Calculated properties

Within MVS, orthorhombic B4Mo3 (Immm, orthorhombic) is found to have a density of states within about 0.2 eV of the Fermi level of 0.433 states/eV per atom. Measurements on AlN (F-43m) find a highest zone-centre phonon of 646 cm⁻¹ (film, infrared spectroscopic ellipsometry). Within PBEsol, cubic AlN (Fm-3m, cubic) (-3.6% isotropic strain within the (001) plane) (remark: without LO-TO splitting) is found to have a highest zone-center phonon of 611 cm⁻¹. Within HSE06, beta″-Al3Mg is found to have a calculated band gap of 0.0 eV. tetragonal FeNb2NiSn2 (I-42d, tetragonal) was studied in r²SCAN, where its formation energy equals -0.2 eV per atom. rhombohedral BHfNNb (R3m, rhombohedral) was studied in r²SCAN, where its density of states within about 0.2 eV of the Fermi level equals 0.353 states/eV per atom, its mean Fermi velocity equals 5.822 10⁵ m/s, its Drude plasma energy (mean over directions) equals 5.474 eV, its Drude plasma energy (in the basal plane) equals 5.594 eV, its Drude plasma energy (along c) equals 5.226 eV and its resistivity times mean free path, ρλ (mean over directions) equals 10.29 10⁻¹⁶ Ω m². orthorhombic NPtTa3 (Pmmm, orthorhombic) was studied in r²SCAN+SOC, where its formation energy equals -0.7 eV per atom. Within LDA, tetragonal Ag2CaS4Sn (I-42m, tetragonal) is found to have a volume of 24 Å³ per atom. Within r²SCAN, hexagonal CsRbS4Y2 (P-6m2, hexagonal) is found to have a volume of 28 Å³ per atom. Within MACE-MPA-0 (machine-learned potential), tetragonal BeHg2Se5Zn2 (I-4m2, tetragonal) (remark: without LO-TO splitting) is found to have a highest zone-center phonon of 474 cm⁻¹. Within SevenNet-l3i5 (machine-learned potential), Na2MoO2Se2 (C2/c) (remark: doubtful: it relaxed to a cell whose proportions differ from the given one's by over 8%) is found to have a shear modulus (Hill average) of 6.34 GPa, a Young's modulus (Hill average) of 17.29 GPa, a Poisson's ratio (Hill average) of 0.363, a longitudinal speed of sound in a polycrystal of 3.025 km/s, a transverse speed of sound in a polycrystal of 1.402 km/s and an elastic Debye temperature of 162.1 K. Within r²SCAN, TiCrNiAl (F-43m) (+2.4% uniaxial strain along [001], other dimensions held) (remark: without LO-TO splitting) is found to have a highest zone-center phonon of 311 cm⁻¹. InBi2O4Br (P4/mmm) was studied in HSE06, where its lowest optical phonon at the zone centre (negative if imaginary) equals 28.45 cm⁻¹. TaZnGaMg (I-4m2) (on the lattice of TaZnGaAl) was studied in rMS-RPBEl, where its calculated band gap equals 0.0 eV. Within BEEF-vdW, hexagonal As2W (P-6m2, hexagonal) is found to have a lowest optical phonon at the zone centre (negative if imaginary) of 174.0 cm⁻¹. Within AM05, TiCoAl (I4mm) is found to have a resistivity times mean free path, ρλ (in the basal plane) of 11.95 10⁻¹⁶ Ω m² and a resistivity times mean free path, ρλ (along c) of 12.71 10⁻¹⁶ Ω m². Within LDA, ZnLi3 (Pm-3m) is found to have a lowest optical phonon at the zone centre (negative if imaginary) of 193.8 cm⁻¹.